{"formula": "tetragonal Ca₂Ir₂GaSi", "sg": "P4mm", "xc": "r2SCAN", "atomic volume [Å^3/atom]": 20.4}
{"formula": "cubic AuSnSb", "sg": "F4̄3m", "xc": "HISS", "atomic volume [Å^3/atom]": 25.9}
{"formula": "monoclinic Zn₇S₃Te₃Se", "sg": "Cm", "xc": "r2SCAN", "atomic volume [Å^3/atom]": 23.6}
{"formula": "tetragonal BaCuSe₂", "sg": "P4/nmm", "xc": "rev-vdW-DF2", "atomic volume [Å^3/atom]": 26.2}
{"formula": "LaAu6", "sg": "C2/c", "xc": "r2SCAN", "atomic volume [Å^3/atom]": 20.1}
{"formula": "hexagonal Ag₃InGa₃", "sg": "P6₃/mmc", "xc": "PBEsol", "atomic volume [Å^3/atom]": 19.1}
{"formula": "orthorhombic GdF₃", "xc": "PBEsol", "atomic volume [Å^3/atom]": 12.4}
{"formula": "trigonal BaAlAs₂O₈", "sg": "P3̄m1", "xc": "HISS+SOC", "atomic volume [Å^3/atom]": 14.6}
{"formula": "orthorhombic Na₂SnI₄", "sg": "Cmmm", "xc": "LDA", "atomic volume [Å^3/atom]": 34.5}
{"formula": "Ag6BiAsO8", "sg": "R3", "xc": "PBEsol", "remark": "doubtful: it relaxed to a cell whose proportions differ from the given one's by over 8%", "atomic volume [Å^3/atom]": 14.1}
{"formula": "orthorhombic BaPtBi₃", "sg": "Pmn2₁", "xc": "PBEsol", "atomic volume [Å^3/atom]": 30.3}
{"formula": "cubic PdPt₃Cu₄", "sg": "Im3̄m", "xc": "PBEsol", "atomic volume [Å^3/atom]": 13.1}
{"formula": "orthorhombic Zr₂TaVGe₂", "sg": "Immm", "xc": "PET-OMAD-S (machine-learned potential)", "atomic volume [Å^3/atom]": 17.2}
{"formula": "hexagonal AuBi", "sg": "P6₃/mmc", "xc": "PBEsol", "atomic volume [Å^3/atom]": 25.0}
{"formula": "CoAgCu", "sg": "C2/m", "xc": "EAM (force field)", "atomic volume [Å^3/atom]": 13.7}
{"formula": "orthorhombic La₃PAs₂", "sg": "Immm", "xc": "BEEF-vdW", "atomic volume [Å^3/atom]": 29.3}
{"formula": "cotunnite PbCl₂", "sg": "Pnma", "xc": "r2SCAN", "atomic volume [Å^3/atom]": 27.1, "observed": "volume = 25.91 Å³/atom (diffraction)"}
{"formula": "monoclinic Ga₃Al₂NP₄", "sg": "Cm", "xc": "r2SCAN", "atomic volume [Å^3/atom]": 18.2}
{"formula": "rhombohedral Hf₃N₂", "sg": "R3̄c", "xc": "r2SCAN", "atomic volume [Å^3/atom]": 13.7}
{"formula": "monoclinic ordered Y₃As₀.₅Sb₁.₅Bi", "sg": "C2", "xc": "SevenNet-l3i5 (machine-learned potential)", "atomic volume [Å^3/atom]": 29.8}
{"formula": "orthorhombic ScAu₃", "sg": "Pmmn", "xc": "r2SCAN", "atomic volume [Å^3/atom]": 18.0}
{"formula": "GdVO4", "sg": "I41/amd", "xc": "PBEsol", "atomic volume [Å^3/atom]": 13.5, "observed": "volume = 13.86 Å³/atom (293 K, diffraction)"}
{"formula": "Pd2GeSi", "sg": "P4mm", "xc": "PBEsol", "atomic volume [Å^3/atom]": 14.7}
{"formula": "tetragonal TaMo₂B₂", "sg": "P4/mbm", "xc": "PBEsol", "atomic volume [Å^3/atom]": 11.6}
{"formula": "hexagonal ZrPtAl", "sg": "P6̄2m", "xc": "PBEsol", "atomic volume [Å^3/atom]": 17.4}
{"formula": "Y3C", "sg": "Immm", "xc": "HSE06", "atomic volume [Å^3/atom]": 25.8}
{"formula": "TaNi6Ga", "sg": "P4/mmm", "xc": "PBEsol", "atomic volume [Å^3/atom]": 11.4}
{"formula": "monoclinic IrN₂", "sg": "P2₁/c", "xc": "r2SCAN", "atomic volume [Å^3/atom]": 9.3}
{"formula": "Nb3VB4", "sg": "Cm", "xc": "PET-MAD-S 1.6 (machine-learned potential)", "atomic volume [Å^3/atom]": 10.9}
{"formula": "tetragonal ordered NbCu₂Al₀.₅Ga₀.₅", "sg": "P4/mmm", "xc": "BEEF-vdW", "atomic volume [Å^3/atom]": 14.4}
{"formula": "Mg2La3Ag", "sg": "P4/mmm", "xc": "r2SCAN", "atomic volume [Å^3/atom]": 30.1}
{"formula": "hexagonal diamond Si", "sg": "P63/mmc", "xc": "BLYP", "atomic volume [Å^3/atom]": 21.7, "observed": "Si (Fd-3m): volume = 20.02 Å³/atom (298 K, diffraction)"}